Calculated properties

| formula | symmetry | system | experiment | functional | result |
|---|---|---|---|---|---|
| Te7S2 | C2, #5 | temperature: 300 | - | r²SCAN+rVV10 | c-axis lattice thermal conductivity at 300 K from the Boltzmann transport equation with r2SCAN 1.46 W/(m K) |
| ZnGa2GeN4 | I-4 | temperature: 300, grain: 20 | - | r2SCAN meta-GGA | c-axis lattice thermal conductivity at 300 K from the Boltzmann transport equation with r2SCAN 85.87 W/(m K) |
| Ba3LaAlGeO8 | Pc | temperature: 300 | - | r2SCAN meta-GGA | c-axis lattice thermal conductivity at 300 K from the Boltzmann transport equation with r2SCAN 1.28 W/(m K) |
| wurtzite aluminum phosphide | P63mc, #186 | temperature: 300 | AlP (zincblende, F-43m): thermal conductivity 0.9 W/(cm K), or 90 W/(m K) | r²SCAN+rVV10 | c-axis lattice thermal conductivity at 300 K from the Boltzmann transport equation with r2SCAN 90.03 W/(m K) |
| Pb4HfSn2TeO13 | P21, #4 | temperature: 300 | - | r2SCAN meta-GGA | c-axis lattice thermal conductivity at 300 K from the Boltzmann transport equation with r2SCAN 0.91 W/(m K) |
| Tb2Pd2O7 | Fd-3m, #227 | temperature: 300 | - | r2SCAN meta-GGA | c-axis lattice thermal conductivity at 300 K from the Boltzmann transport equation with r2SCAN 11.56 W/(m K) |
| Au4InGa3O8 | P63/mmc, #194 | temperature: 300, grain: 50 | - | r2SCAN meta-GGA | c-axis lattice thermal conductivity at 300 K from the Boltzmann transport equation with r2SCAN 15.27 W/(m K); bulk-normalised phonon thermal conductivity κph/κph,bulk at grain size d = 50 nm and T = 300 K (r2SCAN) 43 % |
| NaCu3TiSe4 | P-43m, #215 | temperature: 300 | - | r2SCAN meta-GGA | c-axis lattice thermal conductivity at 300 K from the Boltzmann transport equation with r2SCAN 1.59 W/(m K) |
| K2HgZn2GeTe6 | C2/c, #15 | temperature: 300 | - | r2SCAN meta-GGA | c-axis lattice thermal conductivity at 300 K from the Boltzmann transport equation with r2SCAN 0.19 W/(m K) |
| CsBaVSe4 | Pnma, #62 | temperature: 300 | - | r2SCAN meta-GGA | c-axis lattice thermal conductivity at 300 K from the Boltzmann transport equation with r2SCAN 0.20 W/(m K) |
| MgGa2GeN4 | I-42m | temperature: 300 | - | r2SCAN meta-GGA | c-axis lattice thermal conductivity at 300 K from the Boltzmann transport equation with r2SCAN 91.74 W/(m K) |
| ZnSb2 | P21/c, #14 | temperature: 300 | - | r²SCAN+rVV10 | c-axis lattice thermal conductivity at 300 K from the Boltzmann transport equation with r2SCAN 8.72 W/(m K) |
| Sr2HgSn | Fm-3m | temperature: 300 | - | r2SCAN meta-GGA | c-axis lattice thermal conductivity at 300 K from the Boltzmann transport equation with r2SCAN 0.85 W/(m K) |
| Cs5GeSbAs2 | Pnma, #62 | temperature: 300 | - | r2SCAN meta-GGA | c-axis lattice thermal conductivity at 300 K from the Boltzmann transport equation with r2SCAN 0.22 W/(m K) |
| cubic tin selenide | P213, #198 | temperature: 300 | SnSe (Pnma): thermal conductivity 1.7 W/(m K) (along c, 300 K, PPMS thermal transport option and laser flash) | r2SCAN meta-GGA | c-axis lattice thermal conductivity at 300 K from the Boltzmann transport equation with r2SCAN 0.62 W/(m K) |
| ZnBeS2 | P-4m2, #115 | temperature: 300, grain: 20 | - | r2SCAN meta-GGA | c-axis lattice thermal conductivity at 300 K from the Boltzmann transport equation with r2SCAN 20.79 W/(m K) |
| CaSiTeO6 | P312, #149 | temperature: 300 | - | r2SCAN meta-GGA | c-axis lattice thermal conductivity at 300 K from the Boltzmann transport equation with r2SCAN 6.01 W/(m K) |
| Sr2Pr2As3Br | R-3m | temperature: 300 | - | r²SCAN+rVV10 | c-axis lattice thermal conductivity at 300 K from the Boltzmann transport equation with r2SCAN 1.61 W/(m K) |
| zinc-blende BeS | F-43m | temperature: 300 | - | r2SCAN meta-GGA | c-axis lattice thermal conductivity at 300 K from the Boltzmann transport equation with r2SCAN 150.06 W/(m K); r2SCAN isotope effect P = (κ_pure − κ_nat)/κ_nat on the lattice thermal conductivity at 300 K 8.4 % |
| YAlF6 | R-3, #148 | temperature: 300, grain: 20 | - | r2SCAN meta-GGA | c-axis lattice thermal conductivity at 300 K from the Boltzmann transport equation with r2SCAN 2.45 W/(m K) |
| TlInSe2 | R3m | temperature: 300 | - | r2SCAN meta-GGA | c-axis lattice thermal conductivity at 300 K from the Boltzmann transport equation with r2SCAN 0.70 W/(m K) |
| Ga3Al5O12 | Pm, #6 | temperature: 300 | - | r2SCAN meta-GGA | c-axis lattice thermal conductivity at 300 K from the Boltzmann transport equation with r2SCAN 18.48 W/(m K) |
| aluminum nitride (AlN) | Fm-3m, #225 | temperature: 300, grain: 20 | AlN (wurtzite, P63mc): thermal conductivity 180 W/(m K) (ceramic) | r2SCAN meta-GGA | c-axis lattice thermal conductivity at 300 K from the Boltzmann transport equation with r2SCAN 75.32 W/(m K) |
| yttrium borate (YBO3) | R-3c, #167 | temperature: 300 | - | r2SCAN meta-GGA | c-axis lattice thermal conductivity at 300 K from the Boltzmann transport equation with r2SCAN 6.46 W/(m K) |